DFT-r2SCAN predicts that ζ-niobium(V) oxide has a V/N of 12.1 Å³ per atom. Experiment gives Nb2O5 (C2/c) a volume of 11.91 Å³/atom (diffraction). DFT-r2SCAN gives dicobalt nitride (Co2N) [Pbcn] a V/N of 9.2 Å³ per atom. Measurements on Co2N (Pnnm) find a volume of 9.52 Å³/atom (diffraction). r2SCAN+rVV10 gives CdCoS2 [R-3m] a V/N of 17.4 Å³ per atom. r2SCAN+U+rVV10 gives nickel selenate (NiSeO4) [Cmcm] a density of 4.87 g/cc and an energy above the lowest-energy combination of other phases of -76 meV atom⁻¹. In experiments on NiSeO4 (Cmcm), the density is 4.808 g/cm³ (NiSO4 type, 298 K, X-ray density, X-ray powder diffraction). r2SCAN+U gives La2AlVO6 [C2/m] a V/N of 11.5 Å³ per atom. DFT-HSE06 gives NaAgBeSiS4 [C2221] a computed lowest direct bandgap of 3.82 eV. r2SCAN+U gives Ni6Al2O9 [P-31m] a computed lowest direct bandgap of 3.87 eV. DFT-r2SCAN predicts that the (001) surface of YAu3 [Pmmn] has a work function φ of 4.31 eV. DFT-r2SCAN gives CaMgAlPN4(0001) [P31] (remark: may be polar) a surface energy of 2.06 J m⁻². DFT-r2SCAN gives Rb2Si3O7 [R-3m] a V/N of 12.2 Å³ per atom. DFT-HSE06 gives Cs3Ag3Sb2 [R-3m] a computed lowest direct bandgap of 1.97 eV. DFT-r2SCAN gives Ac3GeS2(1 0 -1) [C2/c] a surface energy of 0.63 J m⁻². r2SCAN+U+rVV10 predicts that the (1 0 0) face of copper peroxide (CuO2) [P21/c] has an E_vac − E_VBM of 5.80 eV. r2SCAN+rVV10 gives HgZnBeTe3 [Pmn21] a density of 6.51 g/cc, an energy above the lowest-energy combination of other phases of 25 meV atom⁻¹ and a cohesive energy Ec of 2.66 eV per atom. DFT-r2SCAN gives TiPt2Zn(1 1 2) [I4/mmm] a non-dissociative H2 adsorption energy with the r2SCAN functional of -0.31 eV. DFT-r2SCAN predicts that Ti2TaMoC4(0 0 1) [I-4m2] has a surface energy of 1.58 J m⁻².